Computed values

Calculations on the (110) surface of antifluorite Mg2Sn [Fm-3m] (11.9 Å film) with PBEsol yield a surface energy of 0.69 J/m2.

With SevenNet-0 (machine-learned potential), we obtain for Hf2Zr3N5 [C2/m, #12] a formation energy of -1.75 eV/atom.

With PBEsol, we obtain for perovskite KMgF3 [Pm-3m, #221] a lattice constant a of 3.991 Å, a density of 3.144 g/cm³, a mean distance to the nearest neighbour of 2.161 Å and a mean distance from Mg to its 6 nearest neighbours of 1.996 Å. Experimentally, KMgF3 (Pm-3m) has a = 4.008 Å (cubic perovskite) and a density of 3.15 g/cm³ (perovskite, single crystal, 293 K, bulk density).

With PBEsol, we obtain for Ta2NbN3 [R32, #155] (remark: doubtful: it includes the strain energy of another functional's geometry) an energy of mixing from TaN and NbN in the P-6m2 structure of -2.811 meV/atom.

With LDA, we obtain for a (111) film of Au (about 12 Å thick, with Cu for the outermost Au) a mean distance to the nearest neighbour of 2.636 Å, a height between the outermost atoms of 8.644 Å and a distance from a replaced site to the nearest atom of the rest of the film of 2.578 Å.

Calculations on a scandium atom occupying a barium lattice site (Sc_Ba) in cotunnite-type BaH2 (1 in every 8 substituted) with r2SCAN yield a mean distance from the doped site to its 9 nearest neighbours of 2.372 Å and a change in volume per atom of -7.651 %.

Calculations on rock salt SnTe with PBE yield a bulk modulus of 41 GPa. When it is measured, the bulk modulus is 43.5 GPa (cubic, 300 K).

With PET-OMat-S (machine-learned potential), we obtain for Hf4Ti2C3N3 [C2/m, #12] a formation energy of -1.41 eV/atom.

Calculations on a boron atom occupying a silicon lattice site (B_Si) (site 2 of 4) in GeSi4 [R-3m, #166] (1 in every 24 substituted) with GFN1-xTB (tight binding) yield a theoretical widest gap near the Fermi level of 0.369 eV and a theoretical gap between filled and empty levels of 0.000 eV. In experiments on Si0.8Ge0.2 (alloy, amorphous), the optical gap is 1.62 eV (film, hydrogenated (a-Si1-xGex:H), glow discharge).

Calculations on a neutral missing niobium atom (V_Nb) in full-Heusler NbFe2Al (32-atom cell, chemical potentials of the pure elements) with PBE yield a formation energy of 4.47 eV.

With r2SCAN+rVV10, we obtain for a two-dimensional structure of HfSnSe4 [P2/m, #10] (1 monolayer) a work function of 6.16 eV.

With AM05, we obtain for the (010) surface of InGaAsP [Pmc21] (7.2 Å film) (remark: doubtful: it includes the strain energy of another functional's geometry) a surface energy of 0.51 J/m2.

Calculations on GaBAsSb [R3m, #160] with PBE+D3(BJ) yield a theoretical band gap of 0.58 eV.

Calculations on a two-dimensional structure of PbZnSeTe [R3m, #160] (4L) with HSE06 (remark: doubtful) yield an electron affinity of 4.29 eV.

With SevenNet-l3i5+D3(BJ) (machine-learned potential), we obtain for a neutral Ga vacancy in wurtzite GaN [P63mc] (36-atom cell, Ga-rich) a formation energy of 7.28 eV.

Calculations on an antimony atom occupying a silicon lattice site (Sb_Si) (site 1 of 2) in TaTi3Si4 [Pmmm, #47] (1 in every 16 substituted) with PBEsol yield a density of states within about 0.4 eV of the Fermi level of 0.596 states/eV per atom.

With rev-vdW-DF2, we obtain for Bi2Sb6SeS11 [Pm, #6] a formation energy of -0.38 eV/atom.

With revPBE, we obtain for γ-CuBr [F-43m] a theoretical band gap of 0.25 eV. Experiment gives it an optical gap of 2.97 eV (the lowest exciton, extrapolated to 0 K).

With PET-OMat-S (machine-learned potential), we obtain for a neutral missing tin atom (V_Sn) in KSnP [P6_3mc, #186] (24-atom cell, chemical potentials of the pure elements) a formation energy of 2.49 eV.

With PBE, we obtain for Pt2CuAl6 [I4/mmm] a lowest optical phonon at the zone centre (negative if imaginary) of 85.21 cm⁻¹.

With r2SCAN, we obtain for a neutral missing hafnium atom (V_Hf) (next to 4 N and 3 O) in Hf2N2O [C2/m, #12] (periodic cell with 30 atoms) a net spin moment of the cell of 2 μB and a largest spin moment on one atom of 0.314 μB.

With PBE+D3(BJ), we obtain for a two-dimensional structure of ZnBi2Se4 [R-3m, #166] (1 monolayer) an ionization potential of 5.55 eV.

With LDA, we obtain for a two-dimensional structure of MnNiCl2I2 [Cm, #8] (2L) (remark: doubtful) a work function of 5.74 eV.

With PBE, we obtain for HfTi3O8 [P-4m2, #115] a lattice constant a of 3.853 Å and a lattice constant c of 9.927 Å.

Calculations on a neutral vacancy (V_Ru) in fcc Ru (27-atom cell, chemical potentials of the pure elements) with EAM (force field) yield a formation energy of 1.92 eV.

With EAM (force field), we obtain for the (11-20) surface of NiAl3 [R-3m] (7.1 Å film) a surface energy of 1.29 J/m2.

Calculations on a two-dimensional structure of CuSnO2 [P4mm, #99] (2L) with rev-vdW-DF2 yield a density of states within about 0.2 eV of the Fermi level of 0.290 states/eV per atom.

Calculations on the (11-20) face of TaNbN2 [P-6m2, #187] (8.8 Å thick film) with LDA yield a surface energy of 3.51 J/m2.

Calculations on the (11-20) face of Ti2AlN [P6_3/mmc, #194] (4.5 Å thick film) with r2SCAN yield a density of states within about 0.2 eV of the Fermi level of 0.495 states/eV per atom.

Calculations on the (010) face of TiNbSi4 [P2_1/m, #11] (5.4 Å thick film) with PBE (remark: doubtful: it includes the strain energy of another functional's geometry) yield a surface energy of 1.56 J/m2.

With PBEsol, we obtain for a germanium atom occupying a silicon lattice site (Ge_Si) (next to 2 Si, 4 Ti and 3 Zr) in ZrTiSi2 [Pmn2_1, #31] (with 6.25% germanium) a density of states within about 0.4 eV of the Fermi level of 0.365 states/eV per atom.

With PBE, we obtain for ZrGeSi2N4O2 [P1] a hole mass (harmonic mean over directions) of 3.043 m_e and an energy of mixing from GeSiN2O and ZrSiN2O in the Cc structure of 37.81 meV/atom.